First-principles data

Within PET-OMAD-S (machine-learned potential), Ni₂B [I4/mcm, no. 140] is found to have a shear modulus (Hill average) of 102.9 GPa, a Young's modulus (Hill average) of 273.3 GPa, an elastic constant C11 of 409.8 GPa, an elastic constant C12 of 216.2 GPa, an elastic constant C13 of 187.8 GPa and an elastic constant C33 of 386.4 GPa.

Within GGA-PBEsol, Pd is found to have a shear modulus (Hill average) of 51.30 GPa, a Young's modulus (Hill average) of 142.1 GPa, an elastic constant C11 of 243.3 GPa, an elastic constant C12 of 186.1 GPa, an elastic constant C44 of 75.82 GPa and a Poisson's ratio (Hill average) of 0.385. In the lab, it shows a shear modulus of 43.6 GPa (fcc), a Young's modulus of 113 GPa (fcc), a C11 of 222.13 GPa (single crystal, 293 K, ultrasonic), a C12 of 176.1 GPa (fcc, 0 K), a C44 of 71.7 GPa (fcc, 298 K) and a Poisson's ratio of 0.393 (polycrystal, 291 K, pure, cast).

Within PET-OMAD-S (machine-learned potential), CoAl [R-3m, no. 166] is found to have a shear modulus (Hill average) of 114.3 GPa, a Young's modulus (Hill average) of 283.0 GPa, an elastic constant C11 of 287.0 GPa, an elastic constant C12 of 126.5 GPa, an elastic constant C44 of 144.9 GPa and a Poisson's ratio (Hill average) of 0.238. As measured, CoAl (B2, Pm-3m) has a Young's modulus of 294 GPa.

Sr₂PBr [R-3m, no. 166] was studied in PET-MAD-S 1.6 (machine-learned potential), where its shear modulus (Hill average) equals 20.07 GPa, its Young's modulus (Hill average) equals 50.03 GPa, its elastic constant C11 equals 66.92 GPa, its elastic constant C12 equals 20.57 GPa, its elastic constant C13 equals 20.03 GPa and its elastic constant C33 equals 45.50 GPa.

Within EAM (force field), PtCuAl [P3m1, no. 156] (remark: doubtful: it relaxed to a cell whose proportions differ from the given one's by over 8%) is found to have a shear modulus (Hill average) of 45.95 GPa, a Young's modulus (Hill average) of 124.9 GPa, an elastic constant C11 of 236.1 GPa, an elastic constant C12 of 129.9 GPa, an elastic constant C13 of 96.80 GPa and an elastic constant C33 of 214.8 GPa.

Pb₂SnSe₃ [I4/mmm, no. 139] was studied in GGA-PBEsol, where its shear modulus (Hill average) equals 30.57 GPa, its Young's modulus (Hill average) equals 77.23 GPa, its elastic constant C11 equals 93.26 GPa, its elastic constant C12 equals 57.71 GPa, its elastic constant C13 equals 11.55 GPa and its elastic constant C33 equals 140.8 GPa.

Cd₄TeSe₃ [P-43m, no. 215] was studied in GGA-PBEsol, where its shear modulus (Hill average) equals 14.69 GPa, its Young's modulus (Hill average) equals 40.06 GPa, its highest zone-centre vibration of the computed cell equals 177.4 cm⁻¹, its energy of mixing from CdTe and CdSe in the F-43m structure equals 10.59 meV/atom, its Poisson's ratio (Hill average) equals 0.364 and its longitudinal speed of sound in a polycrystal equals 3.471 km/s.

Within PET-OMAD-S (machine-learned potential), ZrSiC₂ [P6₃mc, no. 186] is found to have a shear modulus (Hill average) of 56.21 GPa, a Young's modulus (Hill average) of 151.0 GPa, an elastic constant C11 of 260.1 GPa, an elastic constant C12 of 99.40 GPa, an elastic constant C13 of 103.8 GPa and an elastic constant C33 of 312.4 GPa.

InBNP [P3m1, no. 156] was studied in PET-OMAD-S (machine-learned potential), where its shear modulus (Hill average) equals 65.22 GPa, its Young's modulus (Hill average) equals 167.9 GPa, its elastic constant C11 equals 229.3 GPa, its elastic constant C12 equals 72.78 GPa, its elastic constant C13 equals 66.32 GPa and its elastic constant C33 equals 325.0 GPa.

LaBr3 [P63/m] (on the lattice of LaCl3) was studied in PET-OMAD-S (machine-learned potential), where its shear modulus (Hill average) equals 14.66 GPa, its Young's modulus (Hill average) equals 39.28 GPa, its elastic constant C11 equals 53.03 GPa, its elastic constant C12 equals 28.48 GPa, its elastic constant C13 equals 38.50 GPa and its elastic constant C33 equals 55.25 GPa.

half-Heusler ScAuSn [F-43m, no. 216] was studied in GGA-PBEsol, where its shear modulus (Hill average) equals 49.84 GPa, its Young's modulus (Hill average) equals 128.6 GPa, its elastic constant C11 equals 151.1 GPa, its elastic constant C12 equals 77.49 GPa, its elastic constant C44 equals 61.08 GPa and its Poisson's ratio (Hill average) equals 0.290.

Within GGA-PBEsol, Ca3NSb [Pm-3m] is found to have a shear modulus (Hill average) of 53.50 GPa, a Young's modulus (Hill average) of 125.0 GPa, an elastic constant C11 of 135.6 GPa, an elastic constant C12 of 26.40 GPa and an elastic constant C44 of 52.79 GPa.

Sr2NH [R-3m] was studied in PET-OMAD-S (machine-learned potential), where its shear modulus (Hill average) equals 47.10 GPa, its Young's modulus (Hill average) equals 105.0 GPa, its elastic constant C11 equals 105.5 GPa, its elastic constant C12 equals 25.70 GPa, its elastic constant C13 equals 8.32 GPa and its elastic constant C33 equals 112.7 GPa.

Ti₃CdC [Pm-3m, no. 221] was studied in PET-OMat-S (machine-learned potential), where its shear modulus (Hill average) equals 97.85 GPa, its Young's modulus (Hill average) equals 238.3 GPa, its elastic constant C11 equals 292.6 GPa, its elastic constant C12 equals 64.82 GPa, its elastic constant C44 equals 88.41 GPa and its Poisson's ratio (Hill average) equals 0.218.

HfTi2C2N [P-3m1] was studied in PET-OMat-S (machine-learned potential), where its shear modulus (Hill average) equals 169.8 GPa, its Young's modulus (Hill average) equals 414.2 GPa, its elastic constant C11 equals 476.0 GPa, its elastic constant C12 equals 134.5 GPa, its elastic constant C13 equals 134.1 GPa and its elastic constant C33 equals 458.3 GPa.

Within GGA-PBEsol, pyrite PtP₂ is found to have a shear modulus (Hill average) of 125.0 GPa, a Young's modulus (Hill average) of 309.5 GPa, an elastic constant C11 of 430.5 GPa, an elastic constant C12 of 79.75 GPa and an elastic constant C44 of 99.43 GPa.

Within EAM (force field), Ag₂CuAl [P3m1, no. 156] is found to have a shear modulus (Hill average) of 31.67 GPa, a Young's modulus (Hill average) of 86.42 GPa, an elastic constant C11 of 164.2 GPa, an elastic constant C12 of 97.02 GPa, an elastic constant C13 of 71.62 GPa and an elastic constant C33 of 152.3 GPa.

Pt₂CuAl [P4/mmm, no. 123] was studied in PET-OMAD-S (machine-learned potential), where its shear modulus (Hill average) equals 84.88 GPa, its Young's modulus (Hill average) equals 222.9 GPa, its elastic constant C11 equals 306.0 GPa, its elastic constant C12 equals 141.4 GPa, its elastic constant C13 equals 159.3 GPa and its elastic constant C33 equals 259.0 GPa.

In₄As₃Sb [I-42m, no. 121] was studied in GGA-PBEsol, where its shear modulus (Hill average) equals 24.62 GPa, its Young's modulus (Hill average) equals 63.79 GPa, its elastic constant C11 equals 73.55 GPa, its elastic constant C12 equals 41.09 GPa, its elastic constant C13 equals 41.18 GPa and its elastic constant C33 equals 73.19 GPa.

Within GGA-PBEsol, Nowotny–Juza LiZnP is found to have a shear modulus (Hill average) of 55.10 GPa, a Young's modulus (Hill average) of 131.1 GPa, an elastic constant C11 of 135.2 GPa, an elastic constant C12 of 38.18 GPa, an elastic constant C44 of 60.00 GPa and a Poisson's ratio (Hill average) of 0.190.

KLaTe₂ [R-3m, no. 166] was studied in PET-OMAD-S (machine-learned potential), where its shear modulus (Hill average) equals 10.70 GPa, its Young's modulus (Hill average) equals 28.10 GPa, its elastic constant C11 equals 40.44 GPa, its elastic constant C12 equals 18.46 GPa, its elastic constant C13 equals 18.05 GPa and its elastic constant C33 equals 36.32 GPa.

Within GGA-PBEsol, MgO is found to have a shear modulus (Hill average) of 124.9 GPa, a Young's modulus (Hill average) of 296.4 GPa, an elastic constant C11 of 291.9 GPa, an elastic constant C12 of 90.32 GPa and an elastic constant C44 of 144.2 GPa. When MgO (Fm-3m) is measured, the shear modulus is 130.3 GPa (periclase, 298 K, isotropic average), the Young's modulus is 320 GPa (cubic), the C11 is 286 GPa (single crystal, 298 K, adiabatic), the C12 is 95.6 GPa (periclase) and the C44 is 155.7 GPa (rocksalt, quoted experiment).

Within GGA-PBEsol, Ba3PbSe4 [Pm-3m] is found to have a shear modulus (Hill average) of 22.35 GPa, a Young's modulus (Hill average) of 57.06 GPa, a Poisson's ratio (Hill average) of 0.277, a longitudinal speed of sound in a polycrystal of 3.542 km/s, a transverse speed of sound in a polycrystal of 1.968 km/s and an elastic Debye temperature of 202.2 K.

SrCl₂ [Pnnm, no. 58] was studied in GGA-PBE, where its shear modulus (Hill average) equals 7.90 GPa, its Young's modulus (Hill average) equals 19.55 GPa, its Poisson's ratio (Hill average) equals 0.237, its longitudinal speed of sound in a polycrystal equals 2.990 km/s and its transverse speed of sound in a polycrystal equals 1.756 km/s. In experiments on SrCl2 (fluorite, Fm-3m), the shear modulus is 14.41 GPa (single crystal, 298 K, isotropic Hill average from single-crystal elastic constants, Brillouin scattering), the Poisson's ratio is 0.313 (single crystal, 300 K, isotropic Hill average from single-crystal elastic constants, ultrasonic pulse), the longitudinal speed of sound is 4.152 km/s (300 K, isotropic Hill average from single-crystal constants, pulse ultrasonic elastic constants) and the transverse speed of sound is 2.168 km/s (300 K, isotropic Hill average from single-crystal constants, pulse ultrasonic elastic constants).

Cu3Au-type Pt₃Sc was studied in PET-OMAD-S (machine-learned potential), where its shear modulus (Hill average) equals 95.74 GPa, its Young's modulus (Hill average) equals 247.9 GPa, its elastic constant C11 equals 294.7 GPa, its elastic constant C12 equals 154.1 GPa, its elastic constant C44 equals 117.7 GPa and its Poisson's ratio (Hill average) equals 0.294.

AlAs (uniaxial [001] strain of +1.5%) was studied in GGA-PBEsol, where its shear modulus (Hill average) equals 39.45 GPa, its Young's modulus (Hill average) equals 99.80 GPa, its energy relative to the unstrained cell equals 1.160 meV/atom, its uniaxial stress, positive in tension equals 1.116 GPa and its Poisson's ratio (Hill average) equals 0.265. When unstrained AlAs (F-43m) is measured, the shear modulus is 44 GPa, the Young's modulus is 116 GPa and the Poisson's ratio is 0.27.

ScAlN₂ [R-3m, no. 166] was studied in LDA, where its shear modulus (Hill average) equals 171.6 GPa, its Young's modulus (Hill average) equals 417.9 GPa, its elastic constant C11 equals 502.1 GPa, its elastic constant C12 equals 134.1 GPa and its elastic constant C13 equals 102.8 GPa.

AlSb was studied in PET-OMAD-S (machine-learned potential), where its shear modulus (Hill average) equals 29.40 GPa, its Young's modulus (Hill average) equals 73.12 GPa, its elastic constant C11 equals 74.40 GPa, its elastic constant C12 equals 34.00 GPa, its elastic constant C44 equals 37.82 GPa and its Poisson's ratio (Hill average) equals 0.243. Measurements on AlSb (F-43m) find a shear modulus of 32.5 GPa (isotropic average), a Young's modulus of 83 GPa (polycrystal, 298 K), a C11 of 89.39 GPa (sphalerite, 300 K, ultrasonic wave propagation), a C12 of 43.4 GPa (cubic), a C44 of 41.55 GPa (sphalerite, 300 K, ultrasonic wave propagation) and a Poisson's ratio of 0.26 (polycrystal, 298 K).

TiPdSi [P4/nmm] was studied in MACE-MPA-0 (machine-learned potential), where its shear modulus (Hill average) equals 54.29 GPa, its Young's modulus (Hill average) equals 142.9 GPa, its elastic constant C11 equals 175.2 GPa, its elastic constant C12 equals 128.8 GPa, its elastic constant C13 equals 100.3 GPa and its elastic constant C33 equals 162.4 GPa.

Within GGA-PBEsol, chalcopyrite GaAlAs₂ is found to have a shear modulus (Hill average) of 41.14 GPa, a Young's modulus (Hill average) of 103.5 GPa, an elastic constant C11 of 108.9 GPa, an elastic constant C12 of 52.32 GPa and an elastic constant C13 of 52.22 GPa.

Hf4CN3 [Pm-3m] was studied in PET-OMAD-S (machine-learned potential), where its shear modulus (Hill average) equals 170.1 GPa, its Young's modulus (Hill average) equals 419.0 GPa, its highest zone-centre vibration of the computed cell equals 586.6 cm⁻¹, its energy of mixing from HfC and HfN in the Fm-3m structure equals -51.66 meV/atom, its Poisson's ratio (Hill average) equals 0.232 and its longitudinal speed of sound in a polycrystal equals 5.945 km/s.

B19 WIr [Pmma, no. 51] was studied in PET-OMAD-S (machine-learned potential), where its shear modulus (Hill average) equals 165.2 GPa, its Young's modulus (Hill average) equals 425.3 GPa, its Poisson's ratio (Hill average) equals 0.287, its longitudinal speed of sound in a polycrystal equals 5.110 km/s, its transverse speed of sound in a polycrystal equals 2.791 km/s and its elastic Debye temperature equals 378.1 K.